With DFT-PBE, we obtain for SiO2 (I-4) (+1.5% biaxial strain in the (110) plane) a volume of 17.0 Å³ per atom. As measured, unstrained SiO2 (P3221) has a volume of 12.56 Å³/atom (diffraction).

With MACE-MPA-0 (machine-learned potential), we obtain for W2IrPt (Pmm2, #25) (uniaxially strained by +2% along [010]) a volume of 15.4 Å³ per atom.